mBEEF run on orthorhombic PtAuGa2 [Pmc21] finished: electronic density of states near the Fermi level (within about 0.2 eV) = 0.274 states/eV per atom
DFT-LDA run on W2P3 [C2/m], (100) surface, 10.4 Å film finished: WF = 5.55 eV
MACE-MPA-0 (machine-learned potential) run on Ru2CoAl3 [P-3m1] finished: formation enthalpy = -0.65 eV/atom
r2SCAN meta-GGA run on tetragonal Mg5ZnO6 [P-4m2], (110) slab, 7.9 Å film finished: electron affinity (EA) = 2.82 eV
PET-MAD-S 1.6 (machine-learned potential) run on trigonal Au7In3 [P-3c1] finished: formation enthalpy = -0.14 eV/atom
MEAM (force field) run on rhombohedral MnFe3Ni [R3m], (11-20) slab, 6.1 Å film finished: surface energy σ = 2.10 J/m^2
HSE06 hybrid DFT run on monoclinic Ba4AgGe [C2/c], neutral V(Ba) center (site 1 of 2), 24-atom cell, from the pure elements (remark: doubtful: it includes the strain energy of another functional's geometry) finished: energy of formation = 0.20 eV
HSE06+D3(BJ) run on monoclinic IrSnS4 [C2/m], 2D form, 1 layer finished: electronic density of states near the Fermi level (within about 0.2 eV) = 0.709 states/eV per atom
r2SCAN+D3(BJ)-ATM run on rhombohedral Ga3Al4P4As3 [R3m], neutral V(Ga) center (site 3 of 3), 42-atom cell finished: calculated widest band gap in the vicinity of the Fermi level = 0.803 eV, calculated energy gap between occupied and unoccupied states = 0.000 eV
r2SCAN meta-GGA run on trigonal CsK2At3 [P-3m1], (10-10) slab, 9.0 Å film finished: ionisation energy = 4.67 eV
SCAN+rVV10 run on trigonal Zr6AuSn2 [P31m], neutral Sn(i) center, 27-atom cell, from the pure elements (remark: doubtful: it includes the strain energy of another functional's geometry) finished: energy of formation = 2.06 eV
HSE06 hybrid DFT run on orthorhombic Ga2MnWO8 [Cmmm], (100) slab, 9.5 Å film finished: calculated energy gap = 0.89 eV
HSE12s run on monoclinic Hf2RuAu6 [C2/m], (001) slab, 12.4 Å film finished: electronic density of states near the Fermi level (within about 0.2 eV) = 0.271 states/eV per atom
r2SCAN+rVV10 run on orthorhombic NbCoAl [Pnma], (100) slab, 6.0 Å film finished: electronic density of states near the Fermi level (within about 0.2 eV) = 0.996 states/eV per atom
DD-r2SCANH run on Cd2HgZnS4 [P1], neutral Hg vacancy, 32-atom cell (remark: doubtful: the moment doesn't fit the electron count, so bands are partly filled on this k-mesh) finished: calculated widest band gap in the vicinity of the Fermi level = 1.647 eV, calculated energy gap between occupied and unoccupied states = 0.000 eV, total spin magnetic moment of the cell = 1 μB, largest on-site spin moment = 0.212 μB
DFT-LDA run on γ-VH2 [Fm-3m] finished: electronic density of states near the Fermi level (within about 0.4 eV) = 0.471 states/eV per atom
OFR2 run on LuSc3HfN4 [Cm] finished: electronic density of states near the Fermi level (within about 0.4 eV) = 0.329 states/eV per atom
HSE06 hybrid DFT run on monoclinic Mg4Zn4TeSe7 [Pm] finished: average volume per atom = 25.4 Å^3/atom
GAM run on orthorhombic BaHgSe2 [Pmc21], S(Se) center (site 4 of 4), 1 in 16 finished: calculated widest band gap in the vicinity of the Fermi level = 1.035 eV, calculated energy gap between occupied and unoccupied states = 1.035 eV [experiment: undoped BaHgSe2 (Pmc21): band gap 1.56 eV (optical diffuse reflectance spectroscopy)]
r2SCAN meta-GGA run on monoclinic Cu2ZnSiS2Se2 [C2], As(S) center, 1 in 8 finished: a-axis length = 12.10 Å, b lattice parameter = 5.370 Å, lattice parameter c = 5.378 Å, ⟨d⟩ from the doped site to its 4 NNs = 2.333 Å, lattice volume change on a per-atom basis = 1.039 %
r2SCAN meta-GGA run on hexagonal Zr6Co3RuSn6 [P-6] finished: formation enthalpy = -0.42 eV/atom
WC run on HfTa2Nb2 [R-3m], (10-11) surface, 11.7 Å film finished: WF = 3.80 eV
HISS run on tetragonal Ta4CoAl [P4/mcc], (110) slab, 8.8 Å film finished: calculated energy gap = 0.00 eV
SCAN+rVV10 run on Nb4Al3 [Cmmm], Zn substituting for Al, 1 in 12 (remark: doubtful: it includes the strain energy of another functional's geometry) finished: ΔE_sub = 0.03 eV